DFT results

PtSrAs (space group P6<sub>3</sub>/mmc) by r2SCAN meta-GGA → calculated band gap 0.00 eV [expt.: band gap 0 eV (a metal, no gap)]